First-principles data

Formula  Space group  Case  Theory  Theoretical E_g^dir [eV]  observed
MgCdZn2O4  Pm  -  PBEsol  0.681  -
Y2GaN3  I4/mmm  on the lattice of Y2InN3  PBE0@PBE  2.166  -
AlAsO4  I-4  -0.8% biaxial strain in the (001) plane  PBE  4.523  -
GaAl4P5  R3m  +1% biaxial strain in the (0001) plane  PBEsol  1.880  -
HfSiC2  P3m1  +3% biaxial strain parallel to (0001), zero out-of-plane strain  GLLB-SC  1.881  -
ordered W0.5Mo0.5Se2  -  free-standing 2D crystal  rev-vdW-DF2  1.605  -
barium indium niobium oxide (Ba4InNbO8)  C2/m  (100) in-plane biaxial strain of +1%  r2SCAN  3.291  -
wurtzite LiBr  P63mc  under uniaxial strain of -1.5% in the [1-100] direction  GW (G0W0 from PBE)  7.386  unstrained LiBr (Fm-3m): optical gap 7.2 eV (lowest absorption peak)
α-CsPbI3  Pm-3m  at 2 GPa  B3LYP  2.045  -
Ga3AlAs4  P-4m2  +2% biaxial strain in the (001) plane  r²SCAN+D3(BJ)  1.083  Ga0.75Al0.25As (alloy, F-43m): band gap 1.81 eV (film, 300 K, direct, reflectivity)
GeBi4Te7  P-3m1  -0.5% uniaxial strain along [0001]  HSE06  0.705  unstrained GeBi4Te7 (P-3m1): band gap 0.22 eV (0 K, intrinsic conductivity against temperature)
WMo3Se2Te6  P-6m2  +1.12% shear strain between [11-20] and [1-100]  WC  0.545  -
TaSbO5  I4mm  at 6 GPa  PBE0@PBE  4.683  -
ordered Hg0.5Zn0.5Se  P63mc  -  HSE06  0.421  -
ordered GeS0.5Se0.5  Pmn21  under uniaxial strain of -1.5% in the [100] direction  GW (G0W0 from PBE)  1.400  unstrained GeS0.5Se0.5 (alloy, Pnma): smallest direct gap 1.38 eV (polarised absorption and photoreflectance)
Al3P2As  P3m1  (10-10) in-plane biaxial strain of +0.75%  GW (G0W0 from LDA)  2.817  -